DFT results

Compound & Space group & Case & measured & Functional & Remark & Magnetic moment per atom [Bohr magnetons per atom] \\
\hline
(1 0 0)-oriented PuSbTe surface & P4/nmm & film thickness 4.3 Å & - & PBEsol & - & 1.67 \\
MnAu$_{2}$Zn & - & (110)-cut slab, ca. 9 Å thick & - & HSE06 & - & 1.17 \\
(1 1 0)-oriented Sc$_{4}$CoNi$_{3}$ surface & P4/mmm & film thickness 6.6 Å & - & r2SCAN & - & 0.09 \\
Sc$_{3}$Ga & - & (10$\bar{1}$0)-cut slab, approximately 11 Å thick, with Fe on the outermost Sc sites & - & PBEsol & - & 0.74 \\
NpI$_{3}$ & Cmcm & - & - & r²SCAN+D3(BJ) & - & 1.00 \\
VCr$_{2}$Pt$_{8}$ & Immm & - & - & PBEsol+SOC & - & 0.45 \\
(0 0 1)-oriented Co$_{2}$Cu$_{5}$ surface & C2/m & film thickness 7.6 Å & - & HSE06 & - & 0.57 \\
V$_{3}$Cr$_{3}$Pd$_{2}$ & R32 & - & - & PBEsol & - & 0.24 \\
L12-ordered CrPt$_{3}$ & - & - & saturation moment per atom = 0.63 μB (spontaneous magnetization) & HSE12s & - & 0.66 \\
(0 0 1)-oriented Cs$_{2}$PuO$_{2}$Cl$_{4}$ surface & C2/m & film thickness 17.7 Å & - & HSE06 & - & 0.22 \\
(1 1 0)-oriented NbVMn$_{2}$ surface & P4/mmm & film thickness 8.3 Å & - & LDA & doubtful & 0.16 \\
Rh$_{2}$NiGe & Fm$\bar{3}$m & - & saturation moment per atom = 0.1425 μB (4.2 K, magnetization) & SOGGA & - & 0.25 \\
(0 0 1)-oriented NaRuBi$_{2}$O$_{6}$ surface & P2$_{1}$/c & film thickness 12.0 Å & - & HSE06 & not the ground state & 0.30 \\
Heusler FeCo2In & Fm-3m & - & - & OFR2 & - & 1.29 \\
(1 1 0)-oriented Fe$_{3}$Co$_{3}$Pt$_{2}$Ni$_{2}$ surface & P4mm & film thickness 3.9 Å & - & HSE06 & - & 1.80 \\
Fe$_{5}$Sn & P2/m & - & - & r2SCAN & - & 2.08 \\